Calculated properties

PBE gives the Ru2Ni (11-20) surface (P-3m1) (5.3 Å film) (remark: doubtful: it includes the strain energy of another functional's geometry) a surface energy σ of 2.55 J m-2.
r²SCAN predicts that the neutral point defect V_Mo in WMo2C3 (P-6m2) (24-atom cell, from the pure elements) has a defect formation energy of 6.10 eV.
HSE06 predicts that a 2D slab of SiGe3H (with F for the outermost H) has an E_vac − E_CBM of 6.64 eV.
LDA gives the SnCdTe2 (11-20) surface (R-3m) (8.6 Å film) an average nearest-neighbour interatomic distance of 2.835 angstrom, a distance between the top and bottom atomic planes of the slab of 7.031 angstrom and a separation of the closest pair of atoms of 2.804 angstrom.
LAK predicts that F substituting for N in Ti4C3N (Pm-3m) (1 in 4) has a mean density of states in a window of roughly ±0.4 eV centred on E_F of 0.240 states/eV per atom.
WC gives bcc Ta a mean density of states in a window of roughly ±0.4 eV centred on E_F of 1.313 states/eV per atom.
HSE06@PBE predicts that the InGaN2 (11-20) surface (P3m1) (10.1 Å film) has a valence band maximum below the vacuum level of 6.09 eV.
PBEsol gives TiWC (P3m1) a mean density of states in a window of roughly ±0.4 eV centred on E_F of 0.444 states/eV per atom.
PET-OMat-S (machine-learned potential) predicts that the HgZn3S4 (010) surface (Cm) (9.8 Å film) has a surface energy σ of 0.26 J m-2.
PET-OMat-S (machine-learned potential) gives W2HfSnS8 (Pmm2) (remark: doubtful: it includes the strain energy of another functional's geometry) an E_form of -0.60 eV per atom.
GW (G₀W₀@PBE) predicts that BaSrHf2O6 (Cmmm) has a calculated VBM–CBM gap of 5.12 eV.
r²SCAN gives Mo3InTe3 (P6_3/m) (remark: without LO-TO splitting) a highest phonon wavenumber at q = 0 (without LO–TO splitting) of 279 cm^-1.
r²SCAN predicts that the Mn3Pt (10-10) surface (P6_3/mmc) (8.9 Å film) (remark: doubtful) has a calculated VBM–CBM gap of 0.00 eV. As measured, bulk Mn3Pt (cubic L1_2, Pm-3m) has a band gap of 0 eV (metallic, no gap).
PBE+D3 gives the point defect Al_Ge in Ge2SiN4 (I-42d) (1 in 8) a total magnetization of the cell of 1 μ_B and a maximum site-projected spin moment of 0.087 μ_B.
PBE gives Ta4WC5 (I4/m) (remark: without LO-TO splitting) a highest phonon wavenumber at q = 0 (without LO–TO splitting) of 642 cm^-1.
revPBE predicts that Rb4PtPdC4 (P-3m1) (remark: doubtful: it includes the strain energy of another functional's geometry) has an E_form of -0.12 eV per atom.